crystal	symmetry	case	theory	V/N [Å3/atom]	experiment
B₂NP	P3m1	+1.5% biaxial strain in the (0001) plane	GGA-PBE	9.1	-
ordered PbS₀.₅Se₀.₅	P3m1	-	PET-OMat-S (machine-learned potential)	35.2	-
bcc sodium	-	-	RPBE	38.6	volume 37.98 Å³/atom (78 K, diffraction)
gallium(III) nitride (GaN)	-	-3% uniaxial strain along [0001]	Stillinger-Weber (force field)	11.3	unstrained GaN (P63mc): volume 11.52 Å³/atom (diffraction)
silicon (Si)	-	-	spline MEAM (force field)	20.0	volume 20.02 Å³/atom (diffraction)
TaWMo intermetallic	P3m1	-	EAM (force field)	16.4	-
YGaN2	P-4m2	-	PET-OMAD-S (machine-learned potential)	14.4	-
layered LCO	-	-	GGA-PBEsol	7.9	volume 8.04 Å³/atom (298 K, diffraction)
ordered Cd₀.₅Hg₀.₅S	P4̄m2	-	Stillinger-Weber (force field)	25.0	-
hexagonal close-packed rhenium	-	-	EAM (force field)	14.7	volume 14.71 Å³/atom (diffraction)
rock-salt tantalum monocarbide	Fm3̄m	+1% biaxial strain in the (001) plane	GGA-PBE	11.4	unstrained TaC (Fm-3m): volume 11.04 Å³/atom (diffraction)
WC-type niobium mononitride	P6̄m2	-	DFT-LDA	10.5	volume 10.44 Å³/atom (diffraction)
NaCl-type strontium telluride	-	+2.4% biaxial strain in the (110) plane	SevenNet-0 (machine-learned potential)	39.2	-
RbSe3Cl	R3m	-	GGA-PBEsol	31.8	-
GaBAs₂	P4̄m2	-1.2% uniaxial strain along [110]	PET-MAD-S 1.6 (machine-learned potential)	17.8	-
magnesium cyanamide (MgCN₂)	C2/m	-	PET-OMAD-S (machine-learned potential)	10.8	-
potassium telluride (K₂Te)	Fm3̄m	-	PBE+D4	45.8	volume 45.15 Å³/atom (diffraction)
WSi (tungsten silicide)	Pm3̄m	-	GGA-PBE	14.2	-
calcite-type GaBO3	R-3c	-	PET-MAD-S 1.6 (machine-learned potential)	8.6	volume 8.53 Å³/atom (100 K, diffraction)
fluorite cerium dioxide	-	+2% uniaxial strain along [111]	LAK	13.9	unstrained CeO2 (Fm-3m): volume 13.19 Å³/atom (295 K, diffraction)
ordered Hg₀.₅Mg₀.₅S	R3m	-	PET-OMAD-S (machine-learned potential)	23.9	-
zinc telluride (ZnTe)	-	-	r2SCAN+rVV10	28.2	volume 28.22 Å³/atom (diffraction)
otavite (cadmium carbonate)	-	at 3 GPa	GGA-PBEsol	11.2	CdCO3 (R-3c) at ambient pressure: volume 11.39 Å³/atom (diffraction)
osarsite (OsAsS)	P21/c	-	GGA-PBEsol	16.2	-
cubic cadmium selenide	F4̄3m	-2.4% uniaxial strain along [001]	bond-order (force field)	27.5	unstrained CdSe (P63mc): volume 28.05 Å³/atom (diffraction)
B1 rubidium chloride	-	-	PET-OMAD-S (machine-learned potential)	35.0	volume 35.63 Å³/atom (diffraction)
L12 Pt₃Sn	-	-	optB88-vdW	17.2	volume 16.00 Å³/atom (diffraction)
elemental silver (Ag)	-	at 5 GPa	PBE+D3(BJ)	16.2	Ag (Fm-3m) at ambient pressure: volume 17.05 Å³/atom (293 K, diffraction)
TiWAl6	P4/mmm	-	r²SCAN	15.1	-
zinc-blende Si₀.₅Ge₀.₅	-	-	GGA-PBEsol	21.2	-
rock-salt LaS	Fm-3m	at 0.5 GPa	r²SCAN	25.4	LaS (Fm-3m) at ambient pressure: volume 24.24 Å³/atom (diffraction)
TaNbMo intermetallic	P3m1	-	PET-OMat-S (machine-learned potential)	17.4	-